Simulation summary

Sc4Sb3Se (R-3m) | r2SCAN+rVV10 | ΔHf: -1.3 eV atom⁻¹
Lu2Au2Sn (100) (P4/mbm) | r2SCAN meta-GGA | vacuum work function: 4.3 eV
LiSn4Se5 (110) (I4/m) | r2SCAN+rVV10 | surface energy σ: 0.4 J/m2
Mg3Cu3Ga8 (Immm), point defect H_i | r2SCAN meta-GGA | single-atom hydrogen binding energy in the host: -0.64 eV | ΔV_rel(H_i): 2.9 Å^3 | difference in total cell magnetic moment (with minus without one interstitial H atom): 0.00 μB
BiScSe3 (10-2) (P21/m) | r2SCAN meta-GGA | surface energy σ: 0.3 J/m2
HfNiSi2 (102) (P4/nmm), without spin polarization | r2SCAN meta-GGA | vacuum work function: 4.5 eV
Ag2MgSnS4 (I-42m) | the study of doping limits (r2SCAN+rVV10, against HSE06's band edges) | VBM-referenced Fermi energy at the hole-doping limit: 0.29 eV | E_CBM − E_pin for n-type doping: 0.52 eV
GeSe2 (Fdd2) | r2SCAN meta-GGA | modulus of rigidity: 10 GPa | E: 23 GPa; vs measured: GeSe2 (amorphous): shear modulus 11 GPa, Young's modulus 27.5 GPa
Rb2NaBiSe4 (I-42m) | r2SCAN+rVV10 | theoretical density: 4.72 g/cm³ | E_hull (compound itself excluded from the hull): 105 meV atom⁻¹ | atomization energy per atom: 2.91 eV atom⁻¹
PtSn2 (Pnnm) | r2SCAN meta-GGA | ΔHf: -0.4 eV atom⁻¹
Cs2In2Sb3 (P21/c), point defect Ag_i | the study of a defect (r2SCAN+rVV10, against HSE06's band edges) | defect formation energy E_f (EF at midgap, most favorable chemical potentials): 0.77 eV | ΔEf of the interstitial (EF at mid-gap, μ of the pure element): 0.77 eV
LuYO2(O2) (Cm) | r2SCAN meta-GGA | K0: 165 GPa
CsSnTeSe2 (001) (P-1) | r2SCAN+rVV10 | E_vac − E_VBM: 4.4 eV
UPt3 (P63/mmc) | DFT (PBEsol) | f-electron excitation energy to the unoccupied bands in the Hubbard-I approximation: 2.8 eV
YCoIn5 (001) (P4/mmm) | r2SCAN meta-GGA | r2SCAN molecular adsorption energy of H2O: -0.92 eV
YZr2N3 (01-12) (P-3m1), slab: large | RPBE | O adsorption energy (RPBE): -0.786 eV
Al2GeTe (I-42d) | HSEsol | atomic volume: 26 Å³ per atom
HoRh4Si2 (110) (Pnma) | r2SCAN meta-GGA | surface energy σ: 2.0 J/m2
stannite Cu2HgGeTe4 (I-42m), (102) surface | RPBE | H adsorption energy (RPBE): -0.24 eV | CO adsorption energy using the revised PBE functional of Hammer, Hansen and Nørskov: -0.46 eV | DFT-RPBE adsorption energy of atomic hydrogen minus that of CO: 0.22 eV
ZnBeS2 (I-42d) | HSE06 hybrid DFT | theoretical smallest direct gap: 4.15 eV
NaCuTiS3 (Pnma) | r2SCANh | theoretical bandgap energy: 0.9 eV
BiV3O9 (C2221) | r2SCAN meta-GGA | magnetization M: 0.0 Bohr magnetons per atom
Ca4ZnO5 (R-3m) | an estimate of Ce³⁺'s light (PBEsol ΔSCF and a learned potential's force constants, scaled to measurement) | estimated Ce³⁺ 5d→4f emission energy: 2.12 eV
BeSnAsP (Cc), point defect Sb_Sn | the study of a defect (r2SCAN, along one configuration coordinate) | full width at half maximum of the defect emission at 300 K: 0.16 eV